First-principles data

Within BEEF-vdW, Na₃VTe₄ (R3m, no. 160) (external pressure of 4.5 GPa) is found to have a computed band gap of 0.00 eV.
HgTe (P63/mmc) was studied in WC, where its volume equals 33.4 Å³/atom. In the lab, HgTe (F-43m) shows a volume of 33.70 Å³/atom (diffraction).
Within DFT-PBEsol, K₂CdGe (Cmcm, no. 63) (remark: doubtful: the gap is so narrow that the bands may be crossed or inverted) is found to have a computed band gap of 0.05 eV.
HgSnSTe (I4̄m2, no. 119) (at the lattice parameters of PbSnSTe) was studied in DFT-PBEsol, where its reflectance at 589 nm equals 60.58 %, its refractive index at 589 nm equals 3.601, its extinction coefficient at 589 nm equals 3.921, its refractive index at 193 nm equals 1.345 and its extinction coefficient at 193 nm equals 1.609.
Cu5Al6 (Immm) was studied in DFT-PBEsol (remark: without LO-TO splitting), where its top optical phonon equals 340 cm-1.
C₇H₄BrNS (P2₁, no. 4) (external pressure of 3 GPa) was studied in optB88-vdW, where its mean electron mass equals 1.72 m_e.
Mg₂SnS₂Te (P3m1, no. 156) was studied in DFT-r2SCAN, where its computed band gap equals 0.71 eV.
Within SevenNet-0 (machine-learned potential), Ir₃CuZn₄ (Cmmm, no. 65) is found to have a volume of 13.9 Å³/atom.
La₂Ru₃CoGa₄ (P4̄m2, no. 115) was studied in HSE12s, where its density of states within about 0.2 eV of the Fermi level equals 0.390 states/eV per atom.
Within rev-vdW-DF2, PtNb₂Se₆ (C2/m, no. 12) is found to have a volume of 22.0 Å³/atom.
WRh2 (I4/mmm) was studied in RPA@r²SCAN, where its energy of formation equals -0.14 eV/atom.
Within SOGGA, Ba₃In₂As₂P₂ (Cm, no. 8) (biaxial ε_∥ = -0.75%, (001) plane) is found to have a volume of 28.5 Å³/atom.
LiRhSi₂O₆ (R3, no. 146) was studied in DFT-HSE06, where its density equals 5.202 g/cm³, its mean distance to the nearest neighbour equals 1.791 Å, its lattice constant a equals 4.798 Å, its lattice constant c equals 12.58 Å and its mean distance from the Rh site to its 6 nearest neighbours equals 1.998 Å.
Within DFT-PBEsol, MoRu6 (C2/m) (-0.8% biaxial strain in the (001) plane) is found to have a density of states within about 0.2 eV of the Fermi level of 1.044 states/eV per atom, an energy relative to the unstrained cell of 3.356 meV/atom and a mean in-plane stress, positive in tension of -4.612 GPa.
Within DFT-r2SCAN, ScSiNO₂ (Imma, no. 74) is found to have an energy of formation of -2.49 eV/atom.
CoNiAs (Pnma, no. 62) was studied in DFT-HSE06 (remark: doubtful: it includes the strain energy of another functional's geometry), where its energy of formation equals -0.13 eV/atom.